DFT results

InZr3N5 [Cmcm] by r2SCAN -> volume 12 Å3/atom
K2NiF4-type Ca2SiO4 [I4/mmm] by r2SCAN -> volume 11 Å3/atom [experiment: Ca2SiO4 (P21/c): volume 12.32 Å³/atom (diffraction)]